Crystal, Space group, System, Theory, Remark, Result, lab value
LiBiO2, #166, -, PBE, -, calculated smallest direct gap 1.458 eV, -
NiCoIn, #194, cell parameters taken from NiAuIn, PBE, -, net magnetic moment 0.5 μB per atom, -
ordered Ge1.5Sn1.5N4, #6, -, PBEsol, -, calculated band gap 0.8 eV, -
ScAuSi, #187, (0001) in-plane biaxial strain of -1.5%, AM05, -, volume 17 Å³ per atom, unstrained ScAuSi (P-6m2): volume 17.42 Å³/atom (diffraction)
ScBi3O6, #146, -, MACE-MPA-0+D3(BJ) (machine-learned potential), -, elastic constant C44 32.75 GPa; Poisson's ratio (Hill average) 0.381; longitudinal speed of sound in a polycrystal 3.953 km/s; transverse speed of sound in a polycrystal 1.734 km/s; elastic Debye temperature 235.0 K, -
Ta3W2C5, #166, under 4 GPa, r2SCAN, -, change in volume -1.099 %, -
fluorite-type cobalt disilicide, -, under 4.5 GPa, PET-OMAD-S (machine-learned potential), -, volume 12 Å³ per atom, CoSi2 (Fm-3m) at ambient pressure: volume 12.87 Å³/atom (diffraction)
ScInAl4N6, #8, -, PET-OMat-S (machine-learned potential), -, formation energy -1.2 eV per atom, -
KCr3NbO9, #31, -, r2SCAN, -, largest spin moment on one atom 2.370 μB, -
In6GaAlP8, Pm, -, PBEsol, -, volume 24 Å³ per atom, -
HfTa2NbO8, #44, -3% uniaxial strain parallel to [010], PBE, -, volume 12 Å³ per atom, -
ScInN2, P3m1, -1.5% biaxial strain in the (0001) plane, PBEsol, -, volume 15 Å³ per atom, -
Pd, Fm-3m, -, PBEsol, -, density of states within about 0.2 eV of the Fermi level 2.126 states/eV per atom; mean Fermi velocity 2.945 10⁵ m/s; shear modulus (Hill average) 52.05 GPa; Young's modulus (Hill average) 143.9 GPa; elastic constant C11 243.5 GPa; elastic constant C12 184.6 GPa, "shear modulus 43 GPa (polycrystal, coarse-grained, fully dense), Young's modulus 112 GPa (in tension), C11 222.13 GPa (single crystal, 293 K, ultrasonic), C12 177.1 GPa (single crystal, 293 K, ultrasonic)"
marcasite iron disulfide, -, -, SevenNet-0 (machine-learned potential), -, formation energy -0.5 eV per atom, "formation enthalpy -40.5 kcal/mol, or -0.585 eV/atom (marcasite, 298 K)"
cubic zirconium nitride, -, -, PBE, -, density of states within about 0.2 eV of the Fermi level 0.341 states/eV per atom; mean Fermi velocity 10.00 10⁵ m/s; shear modulus (Hill average) 147.1 GPa; Young's modulus (Hill average) 369.0 GPa; elastic constant C11 524.7 GPa; elastic constant C12 112.3 GPa, "shear modulus 159 GPa (NaCl type), Young's modulus 510 GPa (fcc), C11 471 GPa (rock salt), C12 88 GPa (295 K, neutron scattering)"
hcp lanthanum, -, -, BLYP, -, density of states within about 0.2 eV of the Fermi level 2.270 states/eV per atom; mean Fermi velocity 2.960 10⁵ m/s, -
GST124, #166, -, LDA, -, volume 29 Å³ per atom, -
Na3BN2, #14, (100) in-plane biaxial strain of +0.8%, rev-vdW-DF2, -, calculated smallest direct gap 1.811 eV, -
thallium hexafluorosilicate, #225, -, rev-vdW-DF2, -, calculated band gap 4.8 eV, -
Al4Te2SeS, #156, -, PET-OMAD-S+D3(BJ) (machine-learned potential), -, bulk modulus 35 GPa, -
CoPtNi, #156, +1.5% uniaxial strain parallel to [11-20], EAM (force field), -, volume 12 Å³ per atom, -
gallium selenide, -, free-standing 2D crystal, r2SCAN, -, hole mass (harmonic mean over directions) 2.822 m_e, -
Ru3Pt, #221, -, PBEsol, doubtful, elastic constant C12 232.6 GPa, -
chalcopyrite copper gallium diselenide, -, (001) in-plane biaxial strain of +1.5%, r²SCAN+D4, -, volume 22 Å³ per atom, "unstrained CuGaSe2 (I-42d): volume 21.76 Å³/atom (293 K, diffraction)"
WC-type tantalum nitride, -, -, revTPSS, -, volume 11 Å³ per atom, volume 10.78 Å³/atom (diffraction)
ZrMoS4, -, free-standing 2D crystal, r2SCAN, doubtful: the gap is so narrow that the bands may be crossed or inverted, calculated smallest direct gap 0.243 eV, -
SbS, #194, -, PBEsol, -, density of states within about 0.2 eV of the Fermi level 0.426 states/eV per atom; mean Fermi velocity 9.030 10⁵ m/s, -
Au2BrF, #109, -, PBE+D3(BJ), doubtful, static dielectric constant 8, -
KHfPBr2, #187, -, PW91, -, bulk modulus 40 GPa, -
Li2VSe2, Fmm2, -2% biaxial strain in the (001) plane, PBEsol, -, "density of states within about 0.2 eV of the Fermi level 0.533 states/eV per atom; spin polarisation near the Fermi level 88.66 %; largest spin moment on one atom 2.398 μB; energy relative to the unstrained cell 3.755 meV/atom; mean in-plane stress, positive in tension -1.411 GPa", -
RbCa4AsO3, P-6m2, -, revTPSS, -, hole mass (harmonic mean over directions) 2.145 m_e, -
W3Re, P2/m, "+2% biaxial strain in the (001) plane, other dimensions held", PBEsol, -, mean distance to the nearest neighbour 2.713 Å; shortest distance from W to its first shell of neighbours 2.708 Å; longest distance from W to its first shell of neighbours 2.774 Å, -